Crystal; Space group; experiment; Functional; Volume [Å³/atom]
rock-salt vanadium nitride; -; volume 8.79 Å³/atom (diffraction); r²SCAN; 8.9
B3 aluminum phosphide; -; -; optB86b-vdW; 20.7
orthorhombic ZnSb; Pbca; volume 24.41 Å³/atom (diffraction); AM05; 23.9
Ba2O6TaYb; Fm-3m, No. 225; volume 14.77 Å³/atom (diffraction); r²SCAN; 14.8